trigonal Cd6S3Se2Te (P3m1, No. 156), (0001)-plane biaxial strain: -1.5%
functional: TASK
computed band gap E_g: 1.00 eV

trigonal TaMoS2Se2 (P3m1, No. 156), shear strain of +0.75% between the [1-100] and [11-20] directions
functional: rev-vdW-DF2
computed band gap E_g: 0.00 eV

cubic Ta3Ge (Pm-3m, No. 221)
functional: DFT (PBEsol)
computed band gap E_g: 0.00 eV
observed: Ta3Ge (A15 (Cr3Si type), Pm-3n): band gap = 0 eV (a metal, no gap)

orthorhombic Na2LiS3 (Amm2, No. 38), +2% equibiaxial strain in (001), other strain components zero
functional: hybrid DFT (HSE06)
computed band gap E_g: 1.69 eV

rhombohedral Li7BiO6 (R3, No. 146)
functional: hybrid DFT (HSE06)
computed band gap E_g: 3.67 eV

rhombohedral potassium germanium iodide (R3m, No. 160), at the lattice parameters of TlGeI3
functional: DFT (LDA)
computed band gap E_g: 1.04 eV

B1 silver chloride, (111)-plane biaxial strain: +2.4%
functional: DFT (PBEsol)
computed band gap E_g: 0.66 eV
observed: unstrained AgCl (Fm-3m): band gap = 3.2 eV (298 K)

Bi2Al4O9 (Pbam), +1% biaxial strain in the (001) plane
functional: PBE0@PBE
computed band gap E_g: 4.78 eV

orthorhombic CaSn (Cmcm, No. 63)
functional: SCAN
computed band gap E_g: 0.00 eV

In3P2As (P3m1), +0.75% biaxial strain in the (0001) plane
functional: GW (G0W0@PBE)
computed band gap E_g: 0.81 eV

HfPtS2Se2, 2D sheet
functional: HSE03
computed band gap E_g: 1.03 eV

tetragonal Sr2ZrNbO6 (P4/mmm, No. 123), at 16 gigapascals
functional: LAK
computed band gap E_g: 0.00 eV

hexagonal MoRu3 (P63/mmc, No. 194), (0001)-plane biaxial strain: +3%
functional: r2SCAN+D3(BJ)
computed band gap E_g: 0.00 eV

monoclinic ordered Sn0.5Si0.5O2 (P21, No. 4), +4.5% [010] uniaxial strain
functional: HSE06@PBE
computed band gap E_g: 4.29 eV

rhombohedral CoPt2NiSi2 (R3m, No. 160), at 6 gigapascals
functional: WC
computed band gap E_g: 0.00 eV

SnGe (P63mc), -1.2% biaxial strain in the (11-20) plane
functional: DFT (LDA)
computed band gap E_g: 0.00 eV

InS (P-6m2), +3% biaxial strain in the (0001) plane, other dimensions held
functional: DFT (LDA)
computed band gap E_g: 0.16 eV
observed: unstrained InS (β, orthorhombic, Pnnm): band gap = 2.07 eV (indirect)

Sc2GaAlS6 (R3), -2% uniaxial strain along [0001]
functional: TPSS
computed band gap E_g: 1.52 eV

tetragonal CZTSe (I-42m, No. 121), at 6 gigapascals
functional: PBE0
computed band gap E_g: 1.47 eV
observed: Cu2ZnSnSe4 (tetragonal (kesterite or stannite), I-4) at ambient pressure: band gap = 0.95 eV (300 K, spectroscopic ellipsometry)

monoclinic HgAlW2O8 (C2/c, No. 15)
functional: DFT (PBE)
computed band gap E_g: 0.00 eV

tetragonal Ta2WRu9 (P4/mmm, No. 123), (001)-plane biaxial strain: -1%
functional: DFT (PBEsol)
computed band gap E_g: 0.00 eV

Mg3Ag4In (R-3m), -0.5% biaxial strain in the (0001) plane
functional: DFT (PBE)
computed band gap E_g: 0.00 eV

rhombohedral In6AlN5As2 (R3m, No. 160)
functional: DFT (PBEsol)
computed band gap E_g: 0.00 eV

orthorhombic Mg3B2O6 (Pnnm, No. 58)
functional: DFT (PBE)
computed band gap E_g: 5.18 eV